DFT results

PET-OMat-S (machine-learned potential) predicts that GaB₃PAs₃ (space group Cm) has a V/N of 15.5 A^3/atom. MS2 predicts that Al₃Cu₂RhZr₃ (space group P6̄2m) has a V/N of 16.7 A^3/atom. hybrid DFT (HSE06) gives cubic V₂Hf (using the TaV₂ cell parameters) (remark: without LO-TO splitting) a highest Γ-point phonon frequency of 208 cm⁻¹. optPBE-vdW gives HgZnSSe (space group P3m1) (+3% biaxial strain in the (0001) plane) a V/N of 26.5 A^3/atom. hybrid DFT (HSE06) predicts that ordered Si₀.₅Ge₀.₅ (space group P6̄m2) (ε_biax = +1% in the (0001) plane) has a calculated band gap of 0.97 eV. When Si0.5Ge0.5 (alloy, amorphous) is measured, the optical gap is 1.45 eV (film, hydrogenated a-Si,Ge:H, about 50 at.% Ge, glow discharge, Tauc plot). optB88-vdW predicts that BaHOCl (space group P6₃mc) has a V/N of 21.9 A^3/atom. hybrid DFT (HSE06) gives GaZn₂NaO₄ (space group I4̄2m) a V/N of 12.4 A^3/atom. rev-vdW-DF2 gives AgGaSe2 (space group P3m1) a V/N of 26.3 A^3/atom. When AgGaSe2 (I-42d) is measured, the volume is 24.26 Å³/atom (diffraction).